Computed values

Gd3In5O12 in Ia-3d, no. 230 / PBEsol+U / net magnetic moment μ 1.05 μB/atom
Sr3Fe2O4F2 in I4/mmm, no. 139 / r2SCAN+rVV10 / net magnetic moment μ 0.67 μB/atom
Fe10AlGa5 in Immm, no. 71 / mBEEF / net magnetic moment μ 1.49 μB/atom
UCuGe in P-6m2, no. 187 / HSE / net magnetic moment μ 0.91 μB/atom
Sr8Ir4CoPd3 in R3m, no. 160 / rVV10 / net magnetic moment μ 0.13 μB/atom
Mn2Al3Ga3 in P2/m, no. 10 / GGA-PBEsol / net magnetic moment μ 0.44 μB/atom
FePt2Ni6 in C2/m, no. 12 / HSE / net magnetic moment μ 1.00 μB/atom
ZnMoF6 in R-3 / AK13 / net magnetic moment μ 0.25 μB/atom
RuCoPbO6 in P312, -2.25% uniaxial strain along [0001], other dimensions held / GGA-PBEsol / net magnetic moment μ 0.11 μB/atom
Co2Pt7 in P-31m, no. 162 / rMS-RPBEl / net magnetic moment μ 0.64 μB/atom
Chevrel-phase NpMo6Se8 / MGGAC / net magnetic moment μ 0.21 μB/atom
NpSi in P2_1/m, no. 11, +4.5% (100) biaxial strain / DFT-LDA / net magnetic moment μ 0.00 μB/atom
Co3Pt2 in P-3m1, no. 164 / AM05 / net magnetic moment μ 1.08 μB/atom
MnGaAl in P42/mmc / BEEF-vdW / net magnetic moment μ 0.49 μB/atom
Ti3Co2Cu in P-3m1, no. 164 / GGA-PBEsol / net magnetic moment μ 0.13 μB/atom
BaFeS2O8 in P-3m1, +0.75% uniaxial strain along [0001] / r2SCAN0 / net magnetic moment μ 0.33 μB/atom
ScCr2Ge2 in I4/mmm, no. 139, -1.5% (001) biaxial strain / HSEsol / net magnetic moment μ 0.00 μB/atom
MnFe3PtPd in Pmm2 / DFT-LDA (remark: doubtful) / net magnetic moment μ 0.91 μB/atom
MnZrO3 in R3c, +1.5% biaxial strain in the (0001) plane / LDA+U / net magnetic moment μ 0.00 μB/atom
SrRuNi3O8 in R-3m, no. 166 / SOGGA11 / net magnetic moment μ 0.30 μB/atom
Co2IrNi3Ga2 in P-4m2, no. 115, +0.75% (001) biaxial strain / r2SCAN+rVV10 / net magnetic moment μ 0.59 μB/atom
SrCaFeN2 in C2/m, no. 12 / HSE / net magnetic moment μ 0.00 μB/atom
NpP in Fm-3m, no. 225 / WC / net magnetic moment μ 1.80 μB/atom
FePt3B4 in Pmm2, no. 25 / GGA-PBEsol / net magnetic moment μ 0.10 μB/atom
Cr2VNb2N5 in P1, no. 1, atomic ordering with Cm symmetry / r²SCAN / net magnetic moment μ 0.64 μB/atom
Cr3Ge in Fm-3m, no. 225 / LDA (VWN) / net magnetic moment μ 0.00 μB/atom
VInO3 in P6_3/mmc, no. 194 / r2SCAN+rVV10 / net magnetic moment μ 0.40 μB/atom
Fe5Co3B8 in Cm, no. 8 / GGA-PBEsol / net magnetic moment μ 0.33 μB/atom
VMnFeGa in P4222 / GGA-PBEsol / net magnetic moment μ 0.23 μB/atom [expt.: VMnFeGa (alloy, disordered L2_1-type Heusler, Fe/Mn mixed 50:50, Fm-3m): saturation moment per atom = 0.23 μB (5 K, isothermal magnetization)]
Zr2FeIr2CoAl2 in P-4m2 / GGA-PBEsol / net magnetic moment μ 0.10 μB/atom
Mg2Fe3Ge in R-3m, no. 166 / MS0 / net magnetic moment μ 1.00 μB/atom
IrCo6Ni5 in Cmmm, no. 65 / HSE12 / net magnetic moment μ 1.45 μB/atom